Simulation summary

Calculations on stishovite (silicon dioxide) with PET-OMAD-S (machine-learned potential) (remark: without LO-TO splitting) yield a highest optical phonon frequency at Γ of 911 cm⁻¹. As measured, SiO2 (P42/mnm) has a highest zone-centre phonon of 967 cm⁻¹ (rutile (stishovite), Raman scattering).